Calculations on RbTl2Cr3Se6 (rubidium thallium chromium selenide) (C2/m) with DFT-r2SCAN yield a V/N of 24.0 Å3/atom. With HSE06+D3, we obtain for Na2BiO2Cl (P2/c) a V/N of 17.8 Å3/atom. With DFT-PBE, we obtain for skutterudite IrAs3 a V/N of 19.8 Å3/atom. When IrAs3 (Im-3) is measured, the volume is 18.97 Å³/atom (diffraction). Calculations on ZnO (zinc oxide) with DFT-r2SCAN yield a V/N of 11.8 Å3/atom. Experiment gives ZnO (P63mc) a volume of 11.80 Å³/atom (diffraction). Calculations on Sr4MnO5 (strontium manganese oxide) (R-3m) with r2SCAN+U yield a V/N of 15.8 Å3/atom. Calculations on SrV2O5 (Pmmn) with r2SCAN+U yield a V/N of 13.3 Å3/atom. With DFT-r2SCAN, we obtain for Ta2GaC MAX phase (P63/mmc) a V/N of 14.2 Å3/atom. With DFT-r2SCAN, we obtain for ordered Rb1.25K0.75O (Pm) a V/N of 21.9 Å3/atom. With DFT-r2SCAN, we obtain for BaCoN (barium cobalt nitride) (Pnma) a V/N of 20.3 Å3/atom. Calculations on EuIr2Si2 (europium iridium silicide) (P4/nmm) with DFT-r2SCAN yield a V/N of 17.1 Å3/atom. In experiments on EuIr2Si2 (I4/mmm), the volume is 16.78 Å³/atom (diffraction). Calculations on CsTlNiF6 (cesium thallium nickel fluoride) (F-43m) with r2SCAN+U yield a V/N of 16.8 Å3/atom. Calculations on LiAg2TaTe4 (lithium silver tantalum telluride) (I222) with r2SCAN+rVV10 yield a V/N of 29.0 Å3/atom. Calculations on MnRh2TiTe2 (I-42d) with DFT-r2SCAN yield a V/N of 19.4 Å3/atom. With DFT-HSE06, we obtain for kappa-Al2O3 a V/N of 8.9 Å3/atom. As measured, it has a volume of 9.03 Å³/atom (diffraction). With DFT-r2SCAN, we obtain for V6CoSb (vanadium cobalt antimonide) (Pm-3) a V/N of 13.7 Å3/atom. With DFT-HSE06, we obtain for KTaS3 (potassium tantalum sulfide) (Cmc21) a V/N of 28.9 Å3/atom. With DFT-r2SCAN, we obtain for the V-Co-Ru-Be compound V3Co2Ru4Be3 (P-3m1) a V/N of 11.5 Å3/atom. Calculations on ordered In0.2Al0.8As (P21) with DFT-r2SCAN yield a V/N of 23.9 Å3/atom. With DFT-r2SCAN, we obtain for Rb2PtF6 (P-3m1) a V/N of 16.2 Å3/atom. Calculations on Rb2Zn3SiP4 (C222) with LAK yield a V/N of 23.1 Å3/atom. Calculations on Li2NpO3 (lithium neptunium oxide) (Cmmm) with DFT-r2SCAN yield a V/N of 12.5 Å3/atom. With DFT-PBEsol, we obtain for Ti2MnRh5B2 (titanium manganese rhodium boride) (P4/mbm) a V/N of 12.4 Å3/atom. With DFT-PBE, we obtain for fluorite-type SiO2 a V/N of 8.0 Å3/atom. Experimentally, SiO2 (P3221) has a volume of 12.58 Å³/atom (298 K, diffraction). With r2SCAN+rVV10, we obtain for Ag2PbHg2O4 (silver lead mercury oxide) (P4/nbm) a V/N of 16.9 Å3/atom.